Simulation summary

When Cu₃AsS₄ (space group Pmn2₁, #31) is calculated with HSE06 hybrid DFT, the calculated smallest direct band-gap energy E_g,dir is 0.96 eV and the calculated energy gap including spin-orbit interaction is 0.96 eV. When it is measured, the smallest direct gap is 1.44 eV (optical and photocurrent spectra) and the band gap is 1.28 eV (powder, diffuse reflectance absorption edge).
We ran HSE06 hybrid DFT on Pb₇TeBr₁₂ (space group R-3, #148) and found that its calculated smallest direct band-gap energy E_g,dir is 2.99 eV and its calculated energy gap including spin-orbit interaction is 2.15 eV.
We ran HSE06 hybrid DFT on CuBe₂GaTe₄ (space group I-4, #82) and found that its calculated smallest direct band-gap energy E_g,dir is 1.87 eV.
We ran HSE06 hybrid DFT on CaLaMgTaO₆ (space group P2₁, #4) and found that its calculated smallest direct band-gap energy E_g,dir is 6.07 eV, its D_calc is 6.47 g/cm³ and its E_compound − E_competing phases is -21 meV atom⁻¹.
When YbVO3 (space group Pnma) is calculated with HSE06 hybrid DFT, the calculated smallest direct band-gap energy E_g,dir is 1.42 eV.
We ran r2SCAN meta-GGA on Ba4ZrN4 (space group P-1) and found that its calculated smallest direct band-gap energy E_g,dir is 1.30 eV and its calculated energy gap including spin-orbit interaction is 1.30 eV.
When NaAsTeO6 (space group P-31c) is calculated with HSE06 hybrid DFT, the calculated smallest direct band-gap energy E_g,dir is 4.96 eV.
When Li2BaI4 (space group I-42d) is calculated with HSE06 hybrid DFT, the calculated smallest direct band-gap energy E_g,dir is 4.80 eV.
We ran r2SCAN+U on BaW2O6 (space group C2/m) and found that its calculated smallest direct band-gap energy E_g,dir is 1.91 eV.
When Ag₂InGaO₄ (space group R-3m, #166) is calculated with HSE06 hybrid DFT, the calculated smallest direct band-gap energy E_g,dir is 2.74 eV.
We ran r2SCAN meta-GGA on TlIn₂GaTe₄ (space group I222, #23) and found that its calculated smallest direct band-gap energy E_g,dir is 0.56 eV.
We ran HSE06 hybrid DFT on xenotime-type ScAsO₄ and found that its calculated smallest direct band-gap energy E_g,dir is 6.00 eV.